(11-20)-oriented tantalum monosulfide surface (P-6m2, no. 187), 8.2 Å thin film / PBE / surface formation energy 1.15 J/m²
Pb2SnSe3 (P-3m1) / r2SCAN / calculated max. energy gap near EF 0.348 eV / calculated energy separation between the highest filled and lowest empty states 0.348 eV; vs lab value: Pb2SnSe3 (alloy, Fm-3m): band gap 0.1 eV (film, doped, 2 K, infrared Landau-level magneto-spectroscopy)
(100)-oriented γ-NOTa surface, 6.2 Å thin film / SevenNet-l3i5 (machine-learned potential) / surface formation energy 0.69 J/m²
ordered In0.5Ga0.5Se (R3m, no. 160) / TPSS (remark: doubtful: it includes the strain energy of another functional's geometry) / E_form -0.52 eV atom⁻¹
Bi2ZrWO8 (C2) / PBEsol / lattice constant a 7.104 Å / lattice parameter b 11.21 Å / c-axis length 5.124 Å
(001)-oriented rock-salt magnesium selenide surface (Fm-3m, no. 225), 10.9 Å thin film / HSE06@PBE / calculated minimum direct band gap 3.271 eV; vs lab value: bulk MgSe (zinc blende, F-43m): band gap 4.05 eV (300 K)
tin monocarbide (Pnnm, no. 58) / PBEsol / density of states within about 0.4 eV of the Fermi energy 0.109 states/eV per atom
(010)-oriented Sb2SeTe2 surface (Cm, no. 8), 6.3 Å thin film / PBE / calculated band-gap energy 0.00 eV; vs lab value: bulk Sb2SeTe2 (alloy, R-3m): band gap 0.38 eV (4.2 K, infrared transmission)
TaWTe4 (P-6m2) / rev-vdW-DF2 / lattice constant a 3.603 Å / c-axis length 13.98 Å
(0001)-oriented ilmenite-type cobalt metatitanate surface, 4.6 Å thin film / WC / net spin moment 0.60 μB/atom
(110)-oriented ordered PbSe0.5Te0.5 surface (Pmc21, no. 26), 12.7 Å thin film / PBEsol / electron affinity 3.93 eV
HfGeSi4N8 (Pm), neutral Si vacancy (site 2 of 4), 42-atom cell / PBE0 / calculated max. energy gap near EF 1.831 eV / calculated energy separation between the highest filled and lowest empty states 1.614 eV / net magnetic moment of the simulation cell (spin only) 4 μB / maximum local spin moment 0.908 μB
OsSb2 (Pnnm), (100) surface, 8.9 Å film / LDA / surface formation energy 2.25 J/m²
(001)-oriented rock-salt titanium(III) nitride surface, 8.5 Å thin film / PBE / work function φ 2.81 eV; vs lab value: TiN (Fm-3m): work function 3.74 eV (approximate value)
bcc Fe (Im-3m) / r2SCAN / density of states within about 0.4 eV of the Fermi energy 0.777 states/eV per atom / degree of spin polarisation around EF -64.88 % / maximum local spin moment 2.715 μB; vs lab value: ordered moment 2.18 μB (for Fe, net of 3d and 4s parts, neutron diffraction)
NbS4Se4W3, nanosheet / r2SCAN / density of states within about 0.4 eV of the Fermi energy 0.348 states/eV per atom
NbWS4 (P-6m2) / r2SCAN / density of states within about 0.4 eV of the Fermi energy 0.351 states/eV per atom
(100)-oriented C6Nb3TaV2 surface (C2/m, no. 12), 13.8 Å thin film / LDA / density of states within about 0.2 eV of the Fermi energy 0.461 states/eV per atom
GeS2Se6Sn3 (P-3m1, no. 164) / PBE+D3(BJ) / lattice constant a 3.742 Å / c-axis length 23.70 Å
AsLa4N3 (Pm-3m, no. 221) / r2SCAN (remark: doubtful: the gap is so narrow that the bands may be inverted) / average electron effective mass 0.12 m0
ordered Hf0.6Ti0.4N (R-3m, no. 166) / PBE / density of states within about 0.4 eV of the Fermi energy 0.377 states/eV per atom
Ti3Al (P63/mmc) / PBEsol / lattice constant a 5.692 Å / c-axis length 4.599 Å; vs lab value: a = 5.775, c = 4.638 Å (α2 (DO19))
(100)-oriented Al2GaP3 surface (Imm2, no. 44), 7.7 Å thin film / PBEsol / average nearest-neighbour interatomic distance 2.333 Å / slab thickness between the outermost nuclei 6.213 Å / shortest interatomic distance d_min 2.319 Å
GaInS3 (R3c, no. 161), neutral point defect V_Ga, 40 atoms per supercell / r2SCAN+rVV10 (remark: doubtful) / net magnetic moment of the simulation cell (spin only) 2.936 μB
In3GaTeSe3 (P3m1), Sb substituting for Te, 1 in 4 / HSE06 (remark: doubtful) / net magnetic moment of the simulation cell (spin only) 0.500 μB / maximum local spin moment 0.113 μB
(010)-oriented N3Nb2Ta surface (Amm2, no. 38), 4.4 Å thin film / PBE / density of states within about 0.2 eV of the Fermi energy 0.992 states/eV per atom
Ge2HfSc2Sr (I4mm, no. 107) / PBE / volume 23.9 Å³ per atom
Zn2HgSeTe2 (P3m1), Ga substituting for Zn (next to 3 Se and 1 Te), 1 in 8 / PBE (remark: doubtful: the moment doesn't fit the electron count, so bands are partly filled on this k-mesh) / net magnetic moment of the simulation cell (spin only) 0.555 μB / maximum local spin moment 0.108 μB
AlCoCuTi (Pmm2, no. 25) / PBEsol / volume 12.8 Å³ per atom
BiSbTe3 (C2/m), sheet, 2 layers / HSE06@PBE / E_vac − E_VBM 4.88 eV
(001)-oriented pyrite-type AlHO2 surface, 11.9 Å thin film / r2SCAN (remark: doubtful: it includes the strain energy of another functional's geometry) / surface formation energy 0.94 J/m²; vs lab value: AlHO2 (boehmite, Cmcm): mean surface energy 0.5 J/m²
MoSeTe (P-3m1, no. 164), nanosheet, 3L / PBE+D3(BJ) (remark: doubtful) / E_vac − E_VBM 4.83 eV